First-principles data

Q: What does r²SCAN+rVV10 give for Rb2KNa3Br6 (No. 12)?
A: The V/N is 31.6 A^3/atom.

Task: estimate the r²SCAN+rVV10 result for Te (tellurium) (No. 65).
Answer: V/N 34.3 A^3/atom
In the lab, Te (P3221) shows a volume of 33.77 Å³/atom (diffraction).

Task: estimate the r²SCAN+rVV10 result for Sr2Ag3InBi4 (P-4m2).
Answer: V/N 29.4 A^3/atom

Task: estimate the DFT (r2SCAN) result for FrSc(CO3)2 (No. 15).
Answer: V/N 14.9 A^3/atom

Q: What does DFT (r2SCAN) give for Ba5Ag2Sn (No. 140)?
A: The V/N is 41.1 A^3/atom.

Q: What does DFT (r2SCAN) give for Li2TiSe3 (No. 12)?
A: The V/N is 19.1 A^3/atom.

Task: estimate the r²SCAN+rVV10 result for ordered SnSe0.75S0.25 (No. 31).
Answer: V/N 27.0 A^3/atom

Q: What does DFT (r2SCAN) give for TmCuSb2 (No. 129)?
A: The V/N is 22.2 A^3/atom.

Q: What does r²SCAN+rVV10 give for PdPuCl6 (C2/m)?
A: The V/N is 26.6 A^3/atom.

Q: What does DFT (r2SCAN) give for MgZrO3 (Pnma)?
A: The V/N is 11.5 A^3/atom.

Task: estimate the DFT (r2SCAN) result for BaZrF6 (R-3m).
Answer: V/N 15.5 A^3/atom
When BaZrF6 (Cmme) is measured, the volume is 15.02 Å³/atom (293 K, diffraction).

Task: estimate the DFT (r2SCAN) result for Sr2Mg12Sn7 (P-6).
Answer: V/N 25.5 A^3/atom

Task: estimate the r²SCAN+U result for NaCeIn2Cl6 (No. 12).
Answer: V/N 30.5 A^3/atom

Task: estimate the DFT (r2SCAN) result for Ti3RuSe6 (No. 148).
Answer: V/N 19.7 A^3/atom

Task: estimate the DFT (r2SCAN) result for Pd4Cu3Zn2 (P-3m1).
Answer: V/N 13.4 A^3/atom

Q: What does DFT (r2SCAN) give for La2Ni3AuGe4 (No. 115)?
A: The V/N is 17.9 A^3/atom.

Q: What does DFT (r2SCAN) give for Pt3InO6 (Cmmm)?
A: The V/N is 11.9 A^3/atom.

Q: What does DFT (r2SCAN) give for Sc6Pd5Au (No. 65)?
A: The V/N is 18.1 A^3/atom.

Q: What does DFT (r2SCAN) give for BaSr5Ca2 (Pbam)?
A: The V/N is 54.2 A^3/atom.

Task: estimate the r²SCAN+rVV10 result for SrYCuTe2Se (No. 63).
Answer: V/N 27.2 A^3/atom

Task: estimate the DFT (r2SCAN) result for NiTeSe (No. 31).
Answer: V/N 21.1 A^3/atom

Task: estimate the DFT (r2SCAN) result for Gd4ZrO4Se4 (No. 12).
Answer: V/N 20.4 A^3/atom

Task: estimate the DFT (r2SCAN) result for SrFeGa3 (No. 221).
Answer: V/N 20.2 A^3/atom

Q: What does r²SCAN+rVV10 give for KYCuSe3 (No. 11)?
A: The V/N is 26.9 A^3/atom.